DFT results

Task: estimate the PBEsol result for orthorhombic ordered Hf0.25Zr0.75O2 in Pmm2, #25 (under uniaxial strain of -2.4% in the [010] direction, other dimensions fixed).
Answer: calculated bandgap energy 4.13 eV

Task: estimate the HSE06@PBE result for rock-salt AgCl in Fm-3m (+3% biaxial strain in the (110) plane).
Answer: calculated bandgap energy 2.18 eV
When unstrained AgCl (Fm-3m) is measured, the band gap is 3.2 eV (298 K).

Q: What does PBE give for orthorhombic NaTlZn2Cl6 in Pmm2, #25 (under an applied pressure of 5 GPa)?
A: The calculated bandgap energy is 2.18 eV.

Task: estimate the PBE+U result for orthorhombic Pb2SbVO6 in Amm2, #38.
Answer: calculated bandgap energy 0.00 eV

Task: estimate the PBE result for orthorhombic ordered Hf0.5Zr0.5O2 in Pmn21, #31 (under an applied pressure of 2 GPa).
Answer: calculated bandgap energy 3.78 eV

Task: estimate the HSE06 result for Pb2HfTiO6 in Fm-3m (remark: doubtful: the step to a band edge, which was taken from another method's bands, may not hold here).
Answer: calculated bandgap energy 3.95 eV

Task: estimate the WC result for orthorhombic LiLaVAs2 in Pmmm, #47 (ferromagnetically ordered).
Answer: calculated bandgap energy 0.00 eV

Task: estimate the rSCAN result for trigonal NiAuAg2In2 in P3m1, #156.
Answer: calculated bandgap energy 0.00 eV

Q: What does PBEsol give for CeNi5 in P6/mmm (at 12 GPa, started as Imm2)?
A: The calculated bandgap energy is 0.00 eV.
Experimentally, CeNi5 (P6/mmm) at ambient pressure has a band gap of 0 eV (a metal, no gap).

Q: What does HSE06@PBE give for trigonal Bi6Te5Se in P3m1, #156 (under uniaxial strain of -2% in the [1-100] direction) (remark: doubtful: the k-points may have missed a band edge, or a crossing of bands)?
A: The calculated bandgap energy is 0.24 eV.

Task: estimate the r2SCAN result for tetragonal Sr2SnRuO6 in I4/m, #87.
Answer: calculated bandgap energy 0.18 eV

Task: estimate the HSE06@PBE result for cubic Cs4SeS4 in P-43m, #215 (+4.5% biaxial strain parallel to (111), zero out-of-plane strain).
Answer: calculated bandgap energy 1.98 eV

Task: estimate the r2SCAN result for trigonal TaVCN in P31m, #157 (under uniaxial strain of -1.5% in the [11-20] direction).
Answer: calculated bandgap energy 0.00 eV

Task: estimate the HSE06@PBE result for orthorhombic Ge2N2O in Cmc21, #36.
Answer: calculated bandgap energy 4.09 eV

Task: estimate the PBE0@PBE result for Na4SnO3 in Cc (-0.8% biaxial strain in the (100) plane).
Answer: calculated bandgap energy 3.40 eV

Task: estimate the rev-vdW-DF2 result for monoclinic TiTaWN3 in Pm, #6 (under an applied pressure of 3 GPa).
Answer: calculated bandgap energy 0.00 eV

Q: What does optB88-vdW give for monoclinic Sr2ZnWO6 (under uniaxial strain of -1.5% in the [010] direction)?
A: The calculated bandgap energy is 3.11 eV.

Task: estimate the LAK result for PtPdTe2Se2 in Pm (+2.4% uniaxial strain along [010], other dimensions held).
Answer: calculated bandgap energy 0.00 eV

Task: estimate the PBE result for tetragonal Pb2Hg3S5 in I-4m2, #119.
Answer: calculated bandgap energy 0.58 eV

Q: What does PBE0 give for tetragonal BaSrHf2O6 in P4/mmm, #123?
A: The calculated bandgap energy is 5.85 eV.

Q: What does HSE06 give for zinc-blende SiGe in F-43m (+1.2% biaxial strain in the (110) plane)?
A: The calculated bandgap energy is 1.10 eV.
Experimentally, Si0.5Ge0.5 (alloy, amorphous) has an optical gap of 1.43 eV (film, hydrogenated a-Si,Ge:H, about 50 at.% Ge, magnetron sputtered, Tauc plot).

Q: What does PBE give for wurtzite CdSe in P63mc?
A: The calculated bandgap energy is 0.66 eV.
Measurements on CdSe (P63mc) find a band gap of 1.74 eV (300 K).

Task: estimate the WC result for orthorhombic ordered TaSi0.5Ge0.5 in Pmm2, #25.
Answer: calculated bandgap energy 0.00 eV

Q: What does PW91 give for hexagonal YMn6Sn6 in P6/mmm, #191?
A: The calculated bandgap energy is 0.00 eV.

Task: estimate the RPBE result for monoclinic Be5ZnO6 in Cm, #8 ((001)-plane biaxial strain: +1%).
Answer: calculated bandgap energy 4.18 eV

Q: What does GW (G0W0 from PBE) give for CdI2-type SnSe2?
A: The calculated bandgap energy is 0.73 eV.
When it is measured, the band gap is 1.0 eV (1T layered hexagonal (trigonal), optical absorption).

Task: estimate the HSE06@PBE result for GeSiAs2O in Cc (-2.4% biaxial strain in the (100) plane) (remark: doubtful: the step to a band edge, which was taken from another method's bands, may not hold here).
Answer: calculated bandgap energy 1.17 eV

Task: estimate the r²SCAN0+D4 result for tetragonal BaSe2 in I4/mmm, #139.
Answer: calculated bandgap energy 2.80 eV

Q: What does HSE06@PBE give for trigonal CdZn5S3Se3 in P3m1, #156 (+2.25% shear, axes [1-100] and [11-20])?
A: The calculated bandgap energy is 2.04 eV.

Task: estimate the GLLB-SC result for orthorhombic HfF2Br2 in Cmmm, #65.
Answer: calculated bandgap energy 4.69 eV

Q: What does B3LYP give for orthorhombic HfTi2SiO8 in Pmmm, #47?
A: The calculated bandgap energy is 3.14 eV.

Task: estimate the PBEsol result for β-Si3N4 ((0001)-plane biaxial strain: +1.5%).
Answer: calculated bandgap energy 4.19 eV
Measurements on unstrained Si3N4 (amorphous) find a band gap of 5.0 eV (298 K).